Calculated properties

compound & space group & system & measured & theory & remark & result \\
\hline
ZrWMo & Imma & +0.5% biaxial strain in the (001) plane & - & MACE-MPA-0 (machine-learned potential) & - & ΔE vs. the undeformed cell 0.742 meV per atom; average in-plane normal stress (+ tensile, − compressive) 1.282 GPa \\
SnGeSi2O8 & P3 & at 4 GPa & - & DFT (PBE) & doubtful & reciprocal of the direction-averaged inverse hole effective mass 2.122 m0 \\
MoReSe$_{4}$ & P-6m2 & at 3 GPa & - & PBE+D3(BJ) & - & calculated VBM–CBM gap 0.00 eV \\
Y$_{3}$AlP$_{4}$ & Pm-3m & - & - & HSEsol & - & calculated VBM–CBM gap 0.00 eV \\
YScSi2O7 & C2 & - & - & DFT (PBEsol) & - & shortest center-to-vertex distance in the Y coordination polyhedron 2.206 angstrom; longest Y bond length in the first coordination shell 2.380 angstrom \\
CaIn$_{2}$ & P6$_{3}$/mmc & - & - & optB88-vdW & - & ΔH$_{f}$ -0.47 eV/atom \\
La$_{2}$NiSiO$_{6}$ & P4/mmm & - & - & DFT (PBEsol) & not the ground state & average volume per atom 10.8 A^3/atom \\
lanthanum lutetium oxide (LaLuO$_{3}$) & P3m1 & +1.5% biaxial strain in the (0001) plane & LaLuO3 (Pnma): optical gap 5.6 eV (at an unstated temperature, on a single crystal) & HSE06@PBE & - & calculated E$_{g}$^dir 5.958 eV \\
Ce$_{3}$ZrO$_{8}$ & C2/m & at 10 GPa & - & hybrid DFT (HSE06) & - & calculated E$_{g}$^dir 3.917 eV \\
Cs$_{2}$ZnF$_{4}$ & I4/mmm & at 2 GPa & - & DFT (PBEsol) & - & calculated VBM–CBM gap 4.67 eV \\
ZrS2 & P42/nmc & - & ZrS2 (1T, P-3m1): band gap 1.68 eV & GW (G0W0@PBE) & - & calculated VBM–CBM gap 1.53 eV \\
3R-molybdenum(IV) sulfide & R3m & +1% biaxial strain in the (0001) plane & unstrained MoS2 (3R, R3m): a = 3.16, c = 18.33 Å, density 5.0098 g/cm³ (single crystal) & PBE+D3(BJ) & - & unit-cell edge length a 3.183 angstrom; c 17.87 angstrom; theoretical density 5.086 g/cm^3; mean distance to the closest neighbouring atom 2.406 angstrom; shortest center-to-vertex distance in the S coordination polyhedron 2.405 angstrom; longest S bond length in the first coordination shell 2.406 angstrom \\
Ti$_{2}$CuAl & Pmmm & +4.5% shear strain between [001] and [100] & - & PW91 & - & calculated VBM–CBM gap 0.00 eV \\
cubic diarsenic trioxide & - & - & As2O3 (amorphous): Poisson's ratio 0.32; As2O3 (phase not stated): Debye temperature 140 K (calorimetric, Debye fit near T = 0.3 theta) & DFT-LDA & - & VRH Poisson's ratio 0.226; longitudinal wave velocity of the polycrystalline aggregate 3.019 km/s; transverse wave speed c$_{T}$ in a polycrystalline solid 1.797 km/s; elastic Debye temperature θ$_{D}$ 241.9 K \\
AuGaTe$_{2}$ & P3m1 & - & - & RPBE & doubtful & average electron speed at the Fermi level 3.439 10⁵ m/s \\
příbramite (copper antimony diselenide) & - & +1.5% biaxial strain in the (001) plane & - & DFT (r2SCAN) & - & reciprocal of the direction-averaged inverse hole effective mass 1.405 m0; ΔE vs. the undeformed cell 2.639 meV per atom; average in-plane normal stress (+ tensile, − compressive) 1.188 GPa \\